crystal & symmetry & system & expt. & functional & remark & largest spin moment on one atom [μB] \\
\hline
Mn3Nb4O13 & Cm, no. 8 & - & - & PBE+U & - & 4.570 \\
Nd2NiO4 & Fmmm, no. 69 & at 10 GPa & Nd2NiO4 (low-temperature tetragonal (LTT) Ruddlesden-Popper, P42/ncm) at ambient pressure: ordered moment = 3.2 μB (powder, for Nd, 1.5 K, earlier experiment) & r2SCAN & - & 2.884 \\
Mg2CrNO6 & Cmcm, no. 63 & - & - & r2SCAN & - & 2.920 \\
cesium manganese iodide & P63/mmc, no. 194 & +3% biaxial strain in the (0001) plane, other dimensions held & unstrained CsMnI3 (P63/mmc): ordered moment = 3.7 μB (powder, for Mn, neutron diffraction) & LDA & - & 4.706 \\
KRb3Ni2O4 & Amm2 & -2.4% biaxial strain in the (001) plane & - & HSE06 & - & 1.414 \\
BaCoF4 & Cmc21 & - & ordered moment = 3.4 μB (for Co, 4.7 K) & r2SCAN & - & 2.767 \\
normal spinel cobalt gallate & - & - & - & HSE06 & not the ground state & 2.525 \\
Na3Li2FeO4 & Pmn21 & - & - & r2SCAN & - & 3.920 \\